Computed values

[SevenNet-l3i5 (machine-learned potential)] Sr2SnPbO6 (space group No. 123) (remark: without LO-TO splitting): highest optical phonon frequency at Γ = 663 cm⁻¹
[r²SCAN] Sn3S2Se (space group P-3m1) (remark: without LO-TO splitting): highest optical phonon frequency at Γ = 224 cm⁻¹
[PET-MAD-S 1.6 (machine-learned potential)] TaW4Nb3 (space group Cmmm) (remark: without LO-TO splitting): highest optical phonon frequency at Γ = 192 cm⁻¹
[PBE+D3(BJ)] ordered W0.5Mo0.5S1.5Se0.5 (space group No. 156), ε_[0001] = -1.5%, uniaxial (remark: without LO-TO splitting): highest optical phonon frequency at Γ = 462 cm⁻¹
[PBEsol] Mg4SSeTe2 (space group P-42m) (remark: without LO-TO splitting): highest optical phonon frequency at Γ = 307 cm⁻¹
[SevenNet-l3i5+D3(BJ) (machine-learned potential)] TiC3O8 (space group No. 5) (remark: without LO-TO splitting): highest optical phonon frequency at Γ = 1175 cm⁻¹
[r²SCAN] gallium monotelluride, freestanding sheet, under an in-plane biaxial strain of +1.5% (remark: without LO-TO splitting): highest optical phonon frequency at Γ = 281 cm⁻¹
[PBE] PbTiO2S (space group No. 99), under 10 GPa pressure (remark: without LO-TO splitting): highest optical phonon frequency at Γ = 465 cm⁻¹
[PET-MAD-S 1.6 (machine-learned potential)] CuBaGaF6 (space group No. 149) (remark: without LO-TO splitting): highest optical phonon frequency at Γ = 531 cm⁻¹
[rev-vdW-DF2] BaSnO2 (space group P4mm) (remark: without LO-TO splitting): highest optical phonon frequency at Γ = 316 cm⁻¹
[PBEsol] CaMgAsI (space group Pmm2), +3% biaxial strain in the (001) plane, other dimensions held (remark: without LO-TO splitting): highest optical phonon frequency at Γ = 309 cm⁻¹
[PET-OMAD-S (machine-learned potential)] MgBi (space group No. 187), +2% biaxial strain parallel to (0001) (remark: without LO-TO splitting): highest optical phonon frequency at Γ = 203 cm⁻¹
[PBEsol] Al3P2As (space group No. 156), +2.25% biaxial strain parallel to (10-10) (remark: without LO-TO splitting): highest optical phonon frequency at Γ = 415 cm⁻¹
[PET-OMat-S (machine-learned potential)] Au3Sb2Sn (space group No. 65) (remark: without LO-TO splitting): highest optical phonon frequency at Γ = 136 cm⁻¹
[GFN1-xTB (tight binding)] elemental rhodium (space group No. 194) (remark: without LO-TO splitting): highest optical phonon frequency at Γ = 191 cm⁻¹
[r²SCAN] rock-salt scandium(III) nitride (remark: without LO-TO splitting): highest optical phonon frequency at Γ = 306 cm⁻¹ [measured: ScN (Fm-3m): highest zone-centre phonon 340.7 cm⁻¹ (film, spectroscopic ellipsometry)]
[PET-OMAD-S (machine-learned potential)] RhCuAl2 (space group No. 123) (remark: without LO-TO splitting): highest optical phonon frequency at Γ = 363 cm⁻¹
[PBEsol] beta-caesium chloride, ε_[111] = +0.5%, uniaxial (remark: without LO-TO splitting): highest optical phonon frequency at Γ = 98 cm⁻¹ [measured: CsCl (Pm-3m): highest zone-centre phonon 101 cm⁻¹ (film, far-infrared transmission)]
[PET-MAD-S 1.6 (machine-learned potential)] KBr2Cl (space group No. 123) (remark: without LO-TO splitting): highest optical phonon frequency at Γ = 273 cm⁻¹
[PET-OMAD-S+D3(BJ) (machine-learned potential)] S (space group P3221), +0.75% biaxial strain in the (0001) plane (remark: without LO-TO splitting): highest optical phonon frequency at Γ = 490 cm⁻¹ [measured: unstrained S (orthorhombic S8, Fddd): highest zone-centre phonon 470 cm⁻¹ (powder, Raman)]
[PBE] LiCrAsI (space group No. 156) (remark: without LO-TO splitting): highest optical phonon frequency at Γ = 313 cm⁻¹
[PBEsol] Tl2MoO6 (space group No. 162) (remark: without LO-TO splitting): highest optical phonon frequency at Γ = 750 cm⁻¹
[PET-OMAD-S (machine-learned potential)] MoZrCN (space group No. 123) (remark: without LO-TO splitting): highest optical phonon frequency at Γ = 569 cm⁻¹
[PBE+D3(BJ)] SnSSe (space group No. 186), -0.8% biaxial strain parallel to (0001) (remark: without LO-TO splitting): highest optical phonon frequency at Γ = 322 cm⁻¹